Q: What does GGA-PBEsol give for a 2D form of WS₂?
A: The lattice constant a is 3.146 Å and the height between the outermost atoms is 3.138 Å.

Task: estimate the GGA-PBE result for sulfur-site antimony (Sb_S) (next to 3 Hg and 1 Zn) in MgHgZn₂S₄ (P3m1) (1 in 16).
Answer: lattice constant a 3.982 Å, lattice constant c 13.37 Å, mean distance from the doped site to its 4 nearest neighbours 2.673 Å and change in volume per atom 1.881 %

Task: estimate the GGA-PBEsol result for Sc3AlN4 (R-3m).
Answer: lattice constant a 3.100 Å and lattice constant c 30.20 Å

Q: What does GGA-PBEsol give for CoNiSi₄ (R3̄m)?
A: The lattice constant a is 3.770 Å, the lattice constant c is 18.50 Å, the density is 5.031 g/cm³, the mean distance to the nearest neighbour is 2.290 Å and the mean distance from Co to its 8 nearest neighbours is 2.292 Å.

Task: estimate the r²SCAN result for epsilon-ZrH2 (I4/mmm).
Answer: lattice constant a 3.529 Å and lattice constant c 4.411 Å
Experimentally, it has a = 3.506, c = 4.455 Å (diffraction).

Task: estimate the GGA-PBEsol result for ordered LiI₀.₉₃₇₅Br₀.₀₆₂₅ (Im3̄m).
Answer: lattice constant a 11.78 Å

Task: estimate the GGA-PBEsol result for TlInS₂-II.
Answer: lattice constant a 3.838 Å and lattice constant c 21.92 Å
In experiments on it, a = 3.83, c = 22.23 Å (α-NaFeO2 type, 298 K).

Q: What does GGA-PBE give for KZnP (P6₃/mmc) (under -1% of biaxial strain in the (0001) plane)?
A: The lattice constant a is 4.053 Å and the lattice constant c is 10.31 Å.
As measured, unstrained KZnP (P63/mmc) has a = 4.09, c = 10.14 Å (diffraction).

Q: What does LDA give for NiSi₃P₄ (I4̄2m)?
A: The lattice constant a is 5.134 Å and the lattice constant c is 10.30 Å.
In experiments on NiSi3P4 (I-42m), a = 5.155, c = 10.345 Å (tetragonal famatinite type, 300 K, powder XRD).

Task: estimate the r²SCAN result for ordered Si₀.₅Ge₀.₅O₂ (P2₁).
Answer: lattice constant a 4.951 Å, lattice constant b 8.375 Å, lattice constant c 5.083 Å, density 2.967 g/cm³, mean distance to the nearest neighbour 1.631 Å and β of the conventional cell 119.0 °

Task: estimate the GGA-PBEsol result for TiSiC₂ (P6₃mc).
Answer: lattice constant a 3.170 Å and lattice constant c 10.64 Å

Q: What does r²SCAN+rVV10 give for tin-site copper (Cu_Sn) in alpha-SnO (1 in 16)?
A: The lattice constant a is 3.784 Å, the lattice constant c is 4.770 Å, the mean distance from the doped site to its 4 nearest neighbours is 1.938 Å and the change in volume per atom is -0.260 %.

Task: estimate the GGA-PBE result for platinum-site manganese (Mn_Pt) (site 1 of 2) in Pt₃Fe (P4/mmm) (1 in 24).
Answer: lattice constant a 3.915 Å, lattice constant c 3.878 Å, mean distance from the doped site to its 12 nearest neighbours 2.738 Å and change in volume per atom -0.335 %

Task: estimate the GGA-PBEsol result for PbCdTe₂ (R3̄m).
Answer: lattice constant a 4.397 Å, lattice constant c 21.39 Å, density 7.997 g/cm³, mean distance to the nearest neighbour 3.057 Å and shortest distance between two atoms 3.010 Å

Task: estimate the GGA-PBE result for NaGeSiN₃ (Cm).
Answer: lattice constant a 5.693 Å, lattice constant b 9.741 Å, lattice constant c 5.052 Å, density 3.929 g/cm³, mean distance to the nearest neighbour 1.866 Å and β of the conventional cell 90.18 °

Q: What does r²SCAN give for BaAl₂ (Fd3̄m)?
A: The lattice constant a is 8.511 Å.
Measurements on it find a = 8.702 Å.

Task: estimate the PBE+D3(BJ) result for InGaSe2 (R3m).
Answer: lattice constant a 3.896 Å, lattice constant c 24.38 Å, density 5.322 g/cm³, mean distance to the nearest neighbour 2.571 Å and mean spacing of the layers 8.128 Å

Task: estimate the r²SCAN result for nitrogen-site phosphorus (P_N) in rock-salt HfN (Fm3̄m) (1 in 16).
Answer: lattice constant a 4.562 Å, mean distance from the doped site to its 6 nearest neighbours 2.409 Å and change in volume per atom 3.413 %

Task: estimate the r²SCAN result for oxygen-site phosphorus (P_O) (site 3 of 3) in ordered Ge₀.₂₅Sn₀.₇₅O₂ (Immm) (1 in 16).
Answer: lattice constant a 6.348 Å, lattice constant b 6.885 Å, lattice constant c 6.675 Å, mean distance from the doped site to its 3 nearest neighbours 2.306 Å and change in volume per atom 6.271 %

Task: estimate the GGA-PBE result for Cs2PdI2F4 (C2/m).
Answer: lattice constant a 10.88 Å, lattice constant b 7.369 Å, lattice constant c 8.819 Å, density 4.068 g/cm³, mean distance to the nearest neighbour 2.405 Å and β of the conventional cell 125.9 °

Q: What does GGA-PBE give for In2PN (P-4m2)?
A: The lattice constant a is 3.896 Å and the lattice constant c is 5.491 Å.

Task: estimate the GGA-PBEsol result for matlockite-type SrFBr (P4/nmm).
Answer: lattice constant a 4.176 Å, lattice constant c 7.294 Å, density 4.870 g/cm³, mean distance to the nearest neighbour 2.725 Å and shortest distance between two atoms 2.489 Å
Experimentally, it has a = 4.218, c = 7.337 Å (PbFCl type).

Q: What does GGA-PBEsol give for tellurium-site iodine (I_Te) (site 2 of 3) in Cd₅HgS₃Te₃ (P3m1) (1 in 9)?
A: The lattice constant a is 4.368 Å, the mean distance from the doped site to its 4 nearest neighbours is 3.018 Å and the change in volume per atom is 1.090 %.

Task: estimate the GGA-PBE result for ordered Ga₀.₅Al₀.₅P (P4̄m2).
Answer: lattice constant a 3.896 Å and lattice constant c 5.503 Å

Task: estimate the GGA-PBEsol result for C substituting for Ge (site 4 of 4) in Ge2STe (Cm) (1 in 16).
Answer: lattice constant a 7.131 Å, lattice constant b 3.954 Å, lattice constant c 13.00 Å, mean distance from the doped site to its 6 nearest neighbours 2.806 Å and change in volume per atom -1.532 %

Task: estimate the GGA-PBEsol result for germanium-site indium (In_Ge) (site 2 of 2) in CaGe₂ (P6₃mc) (1 in 16).
Answer: lattice constant a 4.036 Å, lattice constant c 9.997 Å, mean distance from the doped site to its 3 nearest neighbours 2.635 Å and change in volume per atom 1.613 %

Task: estimate the LDA result for nitrogen-site germanium (Ge_N) in CuAu-ordered Al₀.₅Ga₀.₅N (1 in 16).
Answer: lattice constant a 3.170 Å, lattice constant c 4.481 Å, mean distance from the doped site to its 4 nearest neighbours 2.258 Å and change in volume per atom 5.319 %

Q: What does r²SCAN give for indium-site germanium (Ge_In) in ScInAl₂N₄ (I4̄) (1 in 4)?
A: The lattice constant a is 4.669 Å, the lattice constant c is 9.075 Å, the mean distance from the doped site to its 4 nearest neighbours is 1.990 Å and the change in volume per atom is -1.147 %.

Task: estimate the GGA-PBEsol result for HfSiC₂ (P1).
Answer: lattice constant a 3.286 Å, lattice constant b 5.967 Å and lattice constant c 10.89 Å

Task: estimate the GGA-PBE result for VMoC (Cm) (under +1% of biaxial strain in the (11-20) plane).
Answer: lattice constant a 5.217 Å, lattice constant b 2.965 Å and lattice constant c 4.622 Å

Q: What does r²SCAN give for WZrSi₂ (Pmc2₁)?
A: The lattice constant a is 3.782 Å, the lattice constant b is 5.028 Å, the lattice constant c is 6.596 Å, the density is 8.770 g/cm³, the mean distance to the nearest neighbour is 2.494 Å and the shortest distance between two atoms is 2.389 Å.

Q: What does GGA-PBE give for antimony-site molybdenum (Mo_Sb) in NaLiSbNbO₆ (R3) (1 in 4)?
A: The lattice constant a is 5.375 Å, the lattice constant c is 13.80 Å, the mean distance from the doped site to its 6 nearest neighbours is 1.981 Å and the change in volume per atom is 0.254 %.